1. WSTe (space group P-6m2), neutral S vacancy, 24-atom cell, from the pure elements: MACE-MPA-0+D3(BJ) (machine-learned potential) defect formation energy 3.73 eV
2. Pt5Pd3 (space group No. 139): PBEsol volume 14.8 Å³ per atom
3. β-GaLiO2: HSE06@PBE computed minimum vertical band gap 5.010 eV [experimental value: band gap = 5.6 eV (powder, optical band gap)]
4. PdPtSi2 (space group No. 11): PET-OMat-S (machine-learned potential) B0 157 GPa
5. TaNbSe8 (space group P422): PBEsol (remark: doubtful: it includes the strain energy of another functional's geometry) E_mix (ref. TaSe4 and NbSe4, both P4/mcc) -0.743 meV/atom
6. SnSi5 (space group No. 119), neutral F_i, supercell size: 30 atoms, chemical potential limit: Si-rich: PW91 (remark: doubtful: it includes the strain energy of another functional's geometry) defect formation energy -1.84 eV
7. ordered Ga0.75Al0.25P0.75Sb0.25 (space group No. 25): PET-OMat-S (machine-learned potential) volume 22.9 Å³ per atom
8. MoSSe (space group No. 44), free-standing 2D crystal, 1L: PBE+D3(BJ) EA 3.95 eV
9. Ge2Sc2SeTe4 (space group Cm), (010) surface, 11.5 Å film: WC EA 3.81 eV
10. Al2GaIn3As6 (space group No. 156), Bi_In (site 3 of 3), 1 out of 9: LDA (remark: doubtful) cell spin magnetic moment 0.127 μB, maximum site-projected spin moment 0.018 μB
11. Si2N2O (space group Cmc21), Sb substituting for Si, 1 in 12: PBEsol cell spin magnetic moment 1 μB, maximum site-projected spin moment 0.192 μB
12. ordered AlAs0.25P0.75 (space group No. 215): PBE+D3(BJ) formation enthalpy -0.53 eV/atom